First-principles data

At the PBE level, Na_Sr (site 2 of 2) in ordered Ba0.25Sr0.75F2 (R-3m, no. 166) (substitution level 1/9) shows a calculated largest energy gap near the Fermi level of 6.855 eV and a calculated HOMO-LUMO energy gap ΔEHL of 0.000 eV. According to PBE0, InAl2As3 (indium aluminum arsenide) (P3m1, no. 156) has a calculated largest energy gap near the Fermi level of 2.556 eV and a calculated HOMO-LUMO energy gap ΔEHL of 2.556 eV. At the PBE+D3(BJ) level, Bi_Sb (3-fold site) in Sb2S3 (Pnma, no. 62) (substitution level 1/16) shows a calculated largest energy gap near the Fermi level of 1.173 eV and a calculated HOMO-LUMO energy gap ΔEHL of 1.173 eV. In the lab, undoped Sb2S3 (Pnma) shows a band gap of 1.63 eV (300 K, direct). According to PBEsol, Hg substituting for In (site 1 of 3) in In3AlS6 (R3) (1 in 9) (remark: doubtful: the moment doesn't fit the electron count, so bands are partly filled on this k-mesh) has a calculated largest energy gap near the Fermi level of 0.807 eV and a calculated HOMO-LUMO energy gap ΔEHL of 0.000 eV. According to HSE06@PBE, V_P (q = 0) in B2NP (P3m1, no. 156) (supercell size: 36 atoms) has a calculated largest energy gap near the Fermi level of 1.596 eV, a calculated HOMO-LUMO energy gap ΔEHL of 1.596 eV, a cell spin magnetic moment of 1 μ_B and a maximum spin magnetic moment on a single atom of 0.148 μ_B. According to HSE06, a sheet of WMoTe4 (under +0.8% of biaxial strain in its plane) has a calculated largest energy gap near the Fermi level of 1.489 eV and a calculated HOMO-LUMO energy gap ΔEHL of 1.489 eV. According to PBE0, ordered W0.5Mo0.5Se2 (P-6m2, no. 187) has a calculated largest energy gap near the Fermi level of 2.127 eV and a calculated HOMO-LUMO energy gap ΔEHL of 2.127 eV. Measurements on W0.5Mo0.5Se2 (monolayer, P63/mmc) find an optical gap of 1.65 eV (monolayer, 12 K, photoluminescence). According to HSE06+D3(BJ)-ATM, V_Al (q = 0) in Ba2AlTaO6 (barium aluminum tantalum oxide) (Fm-3m, no. 225) (supercell size: 40 atoms) has a calculated largest energy gap near the Fermi level of 3.853 eV, a calculated HOMO-LUMO energy gap ΔEHL of 0.000 eV, a cell spin magnetic moment of 3 μ_B and a maximum spin magnetic moment on a single atom of 0.414 μ_B. According to PBEsol0, S_N (next to 3 Si) in ordered Sn1.5Si1.5N4 (P-6, no. 174) (substitution level 1/16) has a calculated largest energy gap near the Fermi level of 2.050 eV and a calculated HOMO-LUMO energy gap ΔEHL of 0.000 eV. According to HSE06@PBE, Ga_Al (q = 0) (site 3 of 5) in GaAl5Sb6 (gallium aluminum antimonide) (Pm, no. 6) (supercell size: 24 atoms) has a calculated largest energy gap near the Fermi level of 1.255 eV and a calculated HOMO-LUMO energy gap ΔEHL of 1.255 eV. At the HSE03 level, a sheet of BiScSTe2 shows a calculated largest energy gap near the Fermi level of 1.255 eV and a calculated HOMO-LUMO energy gap ΔEHL of 1.255 eV. According to PBE0, Li4Nb3Mn3Te2O16 (Cm, no. 8) (remark: not the ground state) has a calculated largest energy gap near the Fermi level of 2.465 eV, a calculated HOMO-LUMO energy gap ΔEHL of 2.465 eV and a maximum spin magnetic moment on a single atom of 4.162 μ_B. At the PBE level, V_Zn (q = 0) in ordered Cd0.5Zn0.5Se0.5Te0.5 (Cm, no. 8) (+2.25% biaxial strain in the (11-20) plane of the ordered structure, 32-atom supercell) shows a calculated largest energy gap near the Fermi level of 0.513 eV and a calculated HOMO-LUMO energy gap ΔEHL of 0.000 eV. At the PBE level, ordered Ga0.2Al0.8P0.2As0.8 (R3m, no. 160) shows a calculated largest energy gap near the Fermi level of 1.255 eV and a calculated HOMO-LUMO energy gap ΔEHL of 1.255 eV. At the rSCAN level, N_O (next to 2 Ga and 2 In) in InGaO3 (indium gallium oxide) (R32, no. 155) (16.7% N-doped) (remark: doubtful) shows a calculated largest energy gap near the Fermi level of 0.840 eV. In experiments on undoped InGaO3 (β-Ga2O3 type, C2/m), the band gap is 3.3 eV (approximate). At the PBE level, rocksalt SrS (Fm-3m, no. 225) shows a calculated largest energy gap near the Fermi level of 2.548 eV and a calculated HOMO-LUMO energy gap ΔEHL of 2.548 eV. In the lab, it shows a band gap of 4.1 eV (298 K).